Calculated properties

formula; symmetry; case; experiment; theory; result
Al3PtNi2; Cmmm; -; -; MACE-MPA-0 (machine-learned potential); mean atomic volume 13 A^3/atom
ReWMoNbSe8; Pmm2; -; -; rVV10; average DOS within approximately ±0.4 eV of the Fermi level 0.473 states/eV per atom
C12H14N4O6Cd; P-1; -; -; DD-r2SCANH; calculated VBM–CBM gap 5.9 eV
C20H18; C2; +2.4% biaxial strain in the (001) plane; unstrained C20H18 (C2): volume = 9.16 Å³/atom (130 K, diffraction); rVV10; mean atomic volume 9 A^3/atom